KI, (001) film, about 10 Å thick / DFT-HSE06 / calculated band gap: 5.01 eV
TiSiGe (P2/c), (001) surface, 8.4 Å film / DFT-PBEsol / γ_surf: 2.13 J/m^2
SrPtSb (P6̄m2), biaxially strained by +0.75% in the ordered crystal's own (0001) plane / DFT-PBE / electronic DOS in a window of about ±0.4 eV centered on the Fermi energy: 0.479 states/eV per atom
RbNaH₂O₂ (Pm), neutral fluorine in an interstitial position (Fᵢ), (001) biaxial strain ε = +1% (indexed on the ordered crystal's axes), 36 atoms per cell / DFT-PBE / maximum displacement of a host atom from its unrelaxed position: 1.161 Å
NaNbWO₆ (R3), vanadium on the tungsten site, sublattice concentration 1/4 / DFT-PBE (remark: doubtful) / net spin magnetic moment per cell: 0.324 μB / highest spin moment of any atom: 0.021 μB
CdZnS₂ (P3m1), neutral cadmium monovacancy (V_Cd) (site 4 of 4), cell size N_atoms = 48 / DFT-PBE / mean outward relaxation of the nearest neighbours around the defect: -0.160 Å / maximum displacement of a host atom from its unrelaxed position: 0.220 Å
Sn₃Si₂CGe₄ (Imm2) / DFT-PBE / electronic DOS in a window of about ±0.4 eV centered on the Fermi energy: 0.079 states/eV per atom
W₂Te₃S (Cm) / r2SCAN+rVV10 / average spacing between adjacent layers: 7.187 Å
MgSiN₂ (112̄0) surface (R3m), film thickness 6.2 Å / HSE06@PBE / calculated Eg^dir: 2.953 eV; vs observed: MgSiN2 (Pna21): smallest direct gap = 6.35 eV (film, optical transmittance)
Y₂O₃ (0001) surface (R3̄c), film thickness 7.6 Å / MACE-MPA-0+D3(BJ) (machine-learned potential) / γ_surf: 1.67 J/m^2; vs observed: Y2O3 (cubic, Ia-3): mean surface energy = 1.66 J/m² (surface enthalpy)
CoPd (110) surface (Pmmm), film thickness 6.4 Å / DFT-r2SCAN / E_vac − EF: 4.92 eV
Al₂PAs (112̄0) surface (R3m), film thickness 6.0 Å / DFT-PBE / calculated Eg^dir: 0.360 eV
MgScAlO4 (R3m), (11-20) surface, 8.1 Å film / DFT-PBEsol / EA: 2.03 eV
ZrTiNO (R3m), niobium on the titanium site (Nb_Ti), 14.3% Nb doping / rSCAN / electronic DOS in a window of about ±0.4 eV centered on the Fermi energy: 0.376 states/eV per atom
Hf₃Ge₂ (100) surface (P4/mbm), film thickness 7.1 Å / DFT-PBE / E_vac − EF: 3.96 eV
Ge₃SiO₈ (P2/m) / DFT-r2SCAN / cell length a: 4.354 Å / lattice parameter b: 2.827 Å / lattice parameter c: 8.726 Å / β angle of the conventional unit cell: 90.36 °
HfMoN₂ (P6̄m2) / DFT (LDA) (remark: doubtful: it includes the strain energy of another functional's geometry) / E_form: -1.25 eV atom⁻¹
SnSi₃CGe₃ (010) surface (Cm), film thickness 3.8 Å / DFT-PBEsol / average nearest-neighbor distance: 2.128 Å / separation of the film's two opposite outermost atomic planes: 3.540 Å / separation of the closest pair of atoms: 1.802 Å
Al5GaN6 (P31m), (10-10) surface, 14.1 Å film / DFT-PBEsol / EA: 2.95 eV
rock-salt ScP (Fm-3m), neutral Sc interstitial, 32-atom cell, P-rich / SevenNet-l3i5 (machine-learned potential) / ΔEf: 6.08 eV
MnFe₂Al (I4/mmm), neutral iron antisite on the manganese site (Fe_Mn), 32-atom cell, chemical potentials of the pure elements / MACE-MPA-0 (machine-learned potential) / ΔEf: 0.19 eV
In₃Ga₂N₂As₃ (Cm) / DFT-PBE / Γ-point frequency of the computational cell's topmost phonon branch: 545.8 cm-1
Ga₄PAs₂Sb (Pm) / MACE-MPA-0 (machine-learned potential) / E_form: -0.29 eV atom⁻¹
MoRu3 (Fm-3m) / DFT-PBE / theoretical density: 11.27 g/cc / average nearest-neighbor distance: 2.673 Å / cell length a: 6.173 Å / Mo–neighbour distance averaged over the 8 closest atoms: 2.673 Å / Ru–neighbour distance averaged over the 8 closest atoms: 2.673 Å
TiSiC₂ (112̄0) surface (P6₃mc), film thickness 8.0 Å / optB88-vdW / valence band maximum below the vacuum level: 4.60 eV
Ge₃C₂S₂ (P3) / BLYP (remark: doubtful: the cell's symmetry or starting geometry may have kept it from a lower structure) / electronic DOS in a window of about ±0.4 eV centered on the Fermi energy: 0.193 states/eV per atom
tolbachite (CuCl₂), two-dimensional (2D) nanosheet, 2 monolayers / PBEsol+D3 / valence band maximum below the vacuum level: 6.34 eV
NbP (I41md), neutral P vacancy, 36-atom cell / DFT-PBEsol / mean outward relaxation of the nearest neighbours around the defect: 0.005 Å / maximum displacement of a host atom from its unrelaxed position: 0.048 Å
Zn₄GeSiO₈ (I4̄), neutral oxygen self-interstitial (Oᵢ), 42-atom cell, chemical potentials of the pure elements / DFT-PBE / ΔEf: 1.95 eV
Bi₂Se₃, antimony on the selenium site (Sb_Se) (3-fold site) in a sheet, 8.33% Sb doping / PBE+D4 (remark: doubtful) / E_vac − EF: 5.45 eV
InGaP2 (R3m), Hg substituting for In (site 1 of 2), 1 in 8 / DFT (LDA) (remark: doubtful: it includes the strain energy of another functional's geometry) / substitution energy: 1.13 eV
L10 AuCu (110) surface, film thickness 4.0 Å / WC / E_vac − EF: 5.15 eV